DFT results

AgHg2InSe3S (Cm); MACE-MPA-0+D3(BJ) (machine-learned potential); shear sound speed (polycrystalline) 1.202 km s⁻¹; θD^el 133.4 K
Sn4SSeTe2 (R-3m, No. 166), at the lattice parameters of Pb4SSeTe2; B3LYP+SOC; theoretical min. direct gap 0.828 eV
CdB2TiO6 (R-3, No. 148); DFT (PBEsol); incompressibility 150 GPa
Zn2Cd2CaTe5 (Imm2, No. 44); PET-OMat-S (machine-learned potential); volume 35.0 Å^3/atom
GaIn2As2Sb (P3m1); r2SCAN meta-GGA; lowest zone-center optical phonon frequency (negative if imaginary) 35.89 1/cm; average lattice thermal conductivity at 300 K 9.879 W/m-K; κL (⊥ c, 300 K) 10.20 W/m-K; phonon thermal conductivity along the c-axis at 300 K 9.228 W/m-K; isotopically pure lattice thermal conductivity κ_pure at 300 K, averaged over x, y and z 9.931 W/m-K
SnPtYLi (F-43m, No. 216); AM05; ΔEf -0.94 eV atom⁻¹
Ga2In3AsSb4 (R3m, No. 160); SG4; N(E) within ~0.2 eV of EF 0.041 states/eV per atom
PtSnHf2S8 (P3m1, No. 156); HSEsol; theoretical band gap Eg 1.44 eV
Hg4ZnSe2Te3 (I-4m2, No. 119); DFT (PBEsol) (remark: without LO-TO splitting); ω_max(Γ) 179 1/cm
B7N4As3 (I-4m2); GFN1-xTB (tight binding); lowest zone-center optical phonon frequency (negative if imaginary) 120.7 1/cm
BiCaBaH (P-6m2, No. 187); AM05; volume 28.7 Å^3/atom
AlGaIn3P5 (Imm2, No. 44); r2SCAN meta-GGA; ΔEf -0.46 eV atom⁻¹
InSc2YN4 (P4/mmm, No. 123), ε_biax = -1% in the (001) plane; DFT (PBEsol) (remark: doubtful); lowest zone-center optical phonon frequency (negative if imaginary) -157.2 1/cm
BiCu3Se4 (I-42m, No. 121); r2SCAN+rVV10; ΔEf -0.21 eV atom⁻¹
Al2Ga2Ba2Se3S5 (P1, No. 1); DFT-LDA; electron band mass 0.37 m0
wolframite-type TaGaO4; r2SCAN meta-GGA; electron band mass 0.92 m0
L12 InPt3, ε_biax = +1.6% in the (111) plane; r2SCAN meta-GGA (remark: without LO-TO splitting); ω_max(Γ) 178 1/cm
SrMg2Bi2 (P-3m1); DFT (PBEsol); theoretical min. direct gap 0.519 eV
C15 Cr2Nb (Fd-3m, No. 227), uniaxial [110] strain of +1.2%; DFT (PBEsol); volume 13.6 Å^3/atom [expt.: unstrained Cr2Nb (Fd-3m): volume = 14.13 Å³/atom (diffraction)]
PbGaAlSe4 (P4/nbm); revTPSS; theoretical band gap Eg 1.30 eV
Al3Ga2P2N3 (R3m, No. 160); PET-MAD-S 1.6 (machine-learned potential); incompressibility 124 GPa
NiSn2F6 (P-3, No. 147); r2SCAN+rVV10; net spin moment 0.22 μ_B/atom
AlYLaCd (F-43m, No. 216); SCAN; N(E) within ~0.2 eV of EF 0.740 states/eV per atom; average vF 3.473 10⁵ m/s
Cs2SCl6 (Fm-3m); PET-OMAD-S (machine-learned potential); lowest zone-center optical phonon frequency (negative if imaginary) 49.76 1/cm; average lattice thermal conductivity at 300 K 0.544 W/m-K; isotopically pure lattice thermal conductivity κ_pure at 300 K, averaged over x, y and z 0.574 W/m-K